{"compound": "Y5Ru4C8I2", "space_group": "C2/m", "method": "GGA-PBE", "net magnetic moment μ [Bohr magnetons per atom]": 0.0}
{"compound": "InCrF6", "space_group": "Imma, orthorhombic", "method": "r2SCAN+U", "net magnetic moment μ [Bohr magnetons per atom]": 0.0}
{"compound": "K2MnPdI6", "space_group": "P21/c, monoclinic", "method": "r2SCAN+rVV10", "computed VBM–CBM gap [eV]": 0.8}
{"compound": "GaSiS", "space_group": "R-3m, rhombohedral", "method": "HSE", "computed direct band gap [eV]": 1.85}
{"compound": "potassium tetrafluoroferrate(III)", "space_group": "Cmcm, orthorhombic", "method": "r2SCAN with spin-orbit coupling in second variation", "r2SCAN orbital moment on the atom with the largest magnetic moment [μ_B]": 0.009}
{"compound": "Hf2Zr2Ag5", "space_group": "I4/mmm, tetragonal", "system": "spin-restricted", "method": "r²SCAN", "density [g/cm3]": 10.09, "E_coh [eV atom⁻¹]": 4.34, "DOS(EF) [per eV per atom]": 0.37}
{"compound": "K2BaSnSe4", "space_group": "Fddd, orthorhombic", "method": "GGA-PBE", "E_f [eV atom⁻¹]": -1.2}
{"compound": "rhombohedral potassium niobate", "space_group": "R3m, rhombohedral", "method": "r2SCANh", "computed VBM–CBM gap [eV]": 3.6}
{"compound": "As2SeS", "space_group": "P1, triclinic", "method": "rev-vdW-DF2", "density [g/cm3]": 4.51}
{"compound": "anatase hafnia", "measured": "HfO2 (monoclinic, P21/c): formation enthalpy -1144.7 kJ/mol (298 K)", "method": "r2SCANh", "E_f [eV atom⁻¹]": -3.8}
{"compound": "KAuTe", "space_group": "Pmma", "measured": "KAuTe (P63/mmc): volume 30.36 Å³/atom (diffraction)", "method": "r²SCAN", "cell volume per atom [Å^3/atom]": 36}
{"compound": "LiGeP", "space_group": "R3m, rhombohedral", "method": "rev-vdW-DF2", "density [g/cm3]": 2.97}
{"compound": "TiSnS3", "space_group": "P21/c", "method": "HSE", "computed VBM–CBM gap [eV]": 0.2}
{"compound": "FeB-type HfSi", "space_group": "Pnma", "measured": "formation enthalpy -0.737 eV/atom (298 K)", "method": "GGA-PBE", "E_f [eV atom⁻¹]": -0.8}
{"compound": "calcium chloride", "space_group": "P-3m1, trigonal", "measured": "CaCl2 (Pnnm): formation enthalpy -795.4 kJ/mol (298 K)", "method": "vdW-DF3-opt2", "E_f [eV atom⁻¹]": -2.6}
{"compound": "Na2EuScO4", "space_group": "Cm", "system": "U: 5, valence: 3", "method": "r2SCAN+U, with Eu³⁺ and U = 5 eV", "position of the highest occupied 4f level (r2SCAN+U) [eV]": -3.3, "r2SCAN+U energy of the lowest unoccupied 4f state [eV]": 2.6}